Formula, Space group, System, Theory, "Calculated direct gap Eg,dir [eV]", expt.
B3 magnesium monoxide, -, -, HSE03, 4.956, "MgO (rock salt, Fm-3m): band gap = 7.83 eV"
hexagonal LiO, P63/mmc, +1.6% uniaxial strain along [11-20], HSE06@PBE, 4.240, "unstrained LiO (P63/mmc): optical gap = 3.0 eV (powder, 295 K, UV/Vis diffuse reflectance)"
SnZnS2, R3m, on the lattice of SnZnSe2, HSE06@PBE, 1.911, -
NiO2 (nickel(IV) oxide), "Fd-3m, no. 227", "(001)-plane biaxial strain: -3%, cell clamped out of plane", LDA, 1.099, -
BaS (barium monosulfide), "P6_3/mmc, no. 194", starting prototype: NiAs, vdW-DF-cx, 2.270, "BaS (NaCl structure, Fm-3m): smallest direct gap = 3.94 eV (2 K, at X)"
InAlMgO4, "R3m, no. 160", sheared by +1.5% between the [11-20] and [0001] axes, PBE, 2.684, -
YAl2N3, Cmcm, -, HSE06, 3.199, -
GaAl2B2N5, "Cm, no. 8", +2% uniaxial strain parallel to [001], LDA, 3.082, -
WSeTe, -, "sheet, +2.25% uniaxial strain along a shortest lattice vector", PBEsol, 1.370, -
ordered GaP0.5As0.5, "Cm, no. 8", +1.6% uniaxial strain parallel to [001], PBEsol, 0.855, "GaP0.5As0.5 (alloy, F-43m): smallest direct gap = 2.04 eV (polycrystal, 1e+17 carriers per cm³, 300 K, electroreflectance)"
InGa2BN4, "P3m1, no. 156", -, r2SCAN, 1.264, -
Al2S3 (dialuminum trisulfide), "R-3c, no. 167", -, r2SCAN, 3.167, "Al2S3 (α, P61): band gap = 4.1 eV (300 K)"
In3GaTe2Se2, Cm, -1.5% uniaxial strain along [100], PBE0, 1.266, -
ordered In0.5Ga0.5Se0.75Te0.25, "P3m1, no. 156", -, HSE06, 0.599, -
Ag2PbGeS4, "Ama2, no. 40", -, mBJ, 2.089, band gap = 1.68 eV (orthorhombic)
ordered Sn0.25Si0.75O2, "Cmmm, no. 65", -, HSE06@PBE, 5.502, -